Formula, Symmetry, Method, Volume [Å³/atom], expt.
Ag(BF4)F, P4/n, r²SCANh, 13, volume = 12.86 Å³/atom (diffraction)
AlCo2CaSi2, Cmcm, DFT-r2SCAN, 15, -